Simulation summary

Task: estimate the PBE result for K3BiNb2O9 [P4mm].
Answer: volume 13.8 Å³/atom

Task: estimate the SevenNet-0+D3(BJ) (machine-learned potential) result for paraelectric LiNbO3 (16 GPa).
Answer: volume 9.9 Å³/atom
In experiments on LiNbO3 (R-3c) at ambient pressure, the volume is 10.29 Å³/atom (diffraction).

Q: What does AM05 give for Zr2TiPdSi4 [Pm] (+1.5% uniaxial strain along [001])?
A: The density of states within about 0.2 eV of the Fermi level is 0.412 states/eV per atom.

Task: estimate the PBE0 result for HfSi2O6 [C222].
Answer: calculated band gap 7.39 eV

Q: What does PET-OMAD-S (machine-learned potential) give for Na4TiP2O9 [Cmme] (+4.5% shear strain between [010] and [100])?
A: The energy relative to the unstrained cell is 1.369 meV/atom and the shear stress is 0.905 GPa.

Task: estimate the rVV10 result for FeTaSe4 [P-6m2] (↑↓↑↓ spin stacking of (0001) planes).
Answer: density of states within about 0.4 eV of the Fermi level 0.655 states/eV per atom, largest spin moment on one atom 1.704 μB and energy relative to the ferromagnetic start -2.98 meV per Fe atom

Q: What does MACE-MPA-0 (machine-learned potential) give for RuCo2NiSi4 [R-3m] (remark: without LO-TO splitting)?
A: The highest zone-center phonon is 334 cm-1.

Q: What does LAK give for SnGe3 [R3m] (+1% biaxial strain in the (0001) plane, other dimensions held)?
A: The density of states within about 0.2 eV of the Fermi level is 0.025 states/eV per atom.

Q: What does PBEsol give for Ga4Al2N3P3 [Cm] (biaxially strained by -4.5% in the (100) plane)?
A: The density of states within about 0.4 eV of the Fermi level is 0.046 states/eV per atom, the energy relative to the unstrained cell is 39.97 meV/atom and the mean in-plane stress, positive in tension is -9.386 GPa.

Task: estimate the rev-vdW-DF2 result for VSnHfSe6 [P3m1] (lattice parameters set to VSnPtSe6 values).
Answer: magnetic moment 0.13 μB/atom

Task: estimate the rSCAN result for Ta3NbIr4 [I4/mmm].
Answer: density of states within about 0.2 eV of the Fermi level 0.738 states/eV per atom

Q: What does HSE06 give for a freestanding sheet of ScSbTe2Se (remark: doubtful)?
A: The ionization potential is 6.05 eV.

Task: estimate the PBEsol+SOC result for Ge2SnTiO6 [Fm-3m] (3 GPa).
Answer: calculated smallest direct gap 1.887 eV

Q: What does MACE-MPA-0 (machine-learned potential) give for HfCo2Cu [P3m1]?
A: The elastic constant C44 is 27.08 GPa, the Poisson's ratio (Hill average) is 0.406, the longitudinal speed of sound in a polycrystal is 3.663 km/s, the transverse speed of sound in a polycrystal is 1.456 km/s and the elastic Debye temperature is 204.3 K.

Task: estimate the PBE result for ReSSe [R3m].
Answer: calculated band gap 0.00 eV
As measured, ReSSe (alloy, P-1) has an optical gap of 1.39 eV (exciton peak in optical absorption).

Task: estimate the r²SCAN result for Sn5Si11 [Pm].
Answer: volume 24.2 Å³/atom

Q: What does PBE+D3(BJ) give for ZrTiS4 [P-3m1]?
A: The lowest optical phonon at the zone centre (negative if imaginary) is 39.96 cm⁻¹.

Task: estimate the PET-OMat-S (machine-learned potential) result for 4H-Ge [P63/mmc] (+2.25% shear strain between [1-100] and [0001]).
Answer: lowest optical phonon at the zone centre (negative if imaginary) 47.72 cm⁻¹

Q: What does PET-OMAD-S (machine-learned potential) give for Si-XII (remark: without LO-TO splitting)?
A: The highest zone-center phonon is 488 cm-1.
In experiments on Si (Fd-3m), the highest zone-centre phonon is 520 cm⁻¹ (Raman scattering).

Task: estimate the PBEsol result for ThRh2 [P63/mmc] (6 GPa).
Answer: lowest optical phonon at the zone centre (negative if imaginary) 68.06 cm⁻¹

Task: estimate the PBEsol result for SrCuP [P63/mmc] (remark: doubtful).
Answer: density of states within about 0.2 eV of the Fermi level 0.123 states/eV per atom

Q: What does PBEsol give for InGaSb2 [Cm] (P1 ordering) (remark: doubtful)?
A: The shear modulus (Hill average) is 23.31 GPa, the Young's modulus (Hill average) is 59.92 GPa, the Poisson's ratio (Hill average) is 0.285, the Vickers hardness (empirical estimate) is 3.520 GPa, the longitudinal speed of sound in a polycrystal is 3.710 km/s and the transverse speed of sound in a polycrystal is 2.033 km/s.

Task: estimate the PBE+D3(BJ) result for Ga7P4As2Sb [Cm] (remark: doubtful).
Answer: hole mass (harmonic mean over directions) 0.152 m_e

Task: estimate the LDA result for CdMgTe2 [P-6m2].
Answer: density of states within about 0.2 eV of the Fermi level 0.631 states/eV per atom